DFT results

BeHgTe2 [Cm]
functional: r2SCAN+rVV10
remark: without LO-TO splitting
highest Γ-point phonon frequency: 454 1/cm

Ba4AgAuO6 [Cmcm]
functional: DFT-r2SCAN
remark: without LO-TO splitting
highest Γ-point phonon frequency: 584 1/cm

Zn3V4(PO4)6 [P-1]
functional: r2SCAN+U
remark: without LO-TO splitting
highest Γ-point phonon frequency: 1212 1/cm

RbAg(NO3)2 [P21/c]
functional: DFT-r2SCAN
remark: without LO-TO splitting
highest Γ-point phonon frequency: 1465 1/cm

AgLaBaTe2Se [Cmcm]
functional: r2SCAN+rVV10
remark: without LO-TO splitting
highest Γ-point phonon frequency: 160 1/cm

B1 LiBr
functional: DFT-r2SCAN
remark: without LO-TO splitting
highest Γ-point phonon frequency: 158 1/cm
expt.: LiBr (Fm-3m): highest zone-centre phonon 170 cm⁻¹ (film, far-infrared transmission)

HfPtNiO6 [P42nm]
functional: r2SCAN+U
remark: without LO-TO splitting
highest Γ-point phonon frequency: 775 1/cm

LaBa2F6 [Immm]
functional: DFT-r2SCAN
remark: without LO-TO splitting
highest Γ-point phonon frequency: 351 1/cm

Ga2CuCl8 [P21/c]
functional: r2SCAN+rVV10
remark: without LO-TO splitting
highest Γ-point phonon frequency: 439 1/cm

VSc2CaO6 [P1]
functional: r2SCAN+U
remark: without LO-TO splitting
highest Γ-point phonon frequency: 673 1/cm

Ag2AlBS4 [I-4]
functional: DFT-r2SCAN
remark: without LO-TO splitting
highest Γ-point phonon frequency: 604 1/cm

Al2Mg2Te2S3 [P-3m1]
functional: r2SCAN+rVV10
remark: without LO-TO splitting
highest Γ-point phonon frequency: 570 1/cm

Bi3O3S [R-3]
functional: DFT-r2SCAN
remark: has imaginary modes; without LO-TO splitting
highest Γ-point phonon frequency: 489 1/cm

Y2RhSbO7 [Imma]
functional: DFT-r2SCAN
remark: without LO-TO splitting
highest Γ-point phonon frequency: 773 1/cm

RuLuCa2O6 [P21/c]
functional: DFT-r2SCAN
remark: without LO-TO splitting
highest Γ-point phonon frequency: 742 1/cm

BiMgK [P4/nmm]
functional: r2SCAN+rVV10
remark: without LO-TO splitting
highest Γ-point phonon frequency: 255 1/cm